{"formula": "hexagonal WSTe", "sg": "P6̄m2", "xc": "hybrid DFT (HSE06)", "remark": "doubtful: the gap is so narrow that the bands may be crossed or inverted", "calculated VBM–CBM gap [eV]": 0.09}
{"formula": "rhombohedral SnCdP₂", "sg": "R3m", "case": "uniaxially strained by -2.4% along [11̄00]", "xc": "DFT (LDA)", "mean atomic volume [A^3/atom]": 24.5}
{"formula": "rhombohedral Sr₃Ba₃Cs₂", "sg": "R3m", "case": "uniaxial strain ∥ [0001]: +2%, transverse dimensions constant", "xc": "PBE+D4", "electronic density of states near the Fermi level (within about 0.2 eV) [states/eV per atom]": 1.639}
{"formula": "B2 ScRu", "sg": "Pm-3m", "case": "at 8 GPa", "xc": "TPSS", "mean atomic volume [A^3/atom]": 15.5, "experiment": "ScRu (Pm-3m) at ambient pressure: volume = 16.43 Å³/atom (diffraction)"}
{"formula": "rhombohedral Ni₃Hf", "sg": "R3̄m", "xc": "WC", "electronic density of states near the Fermi level (within about 0.4 eV) [states/eV per atom]": 0.270}
{"formula": "CdI2-type TiTe₂", "case": "uniaxially strained by -1.2% along [11̄00]", "xc": "revPBE", "electronic density of states near the Fermi level (within about 0.2 eV) [states/eV per atom]": 0.471, "Fermi-surface average of v_F [10⁵ m/s]": 4.670}
{"formula": "trigonal Ge₂Sb₂O₅", "sg": "P3̄m1", "xc": "DFT (LDA)", "mean atomic volume [A^3/atom]": 14.0}
{"formula": "rhombohedral MoV₃O₆", "sg": "R3", "case": "biaxial ε_∥ = +0.8%, (0001) plane", "xc": "DFT (r2SCAN)", "remark": "doubtful", "total magnetic moment per atom [μ_B/atom]": 0.30}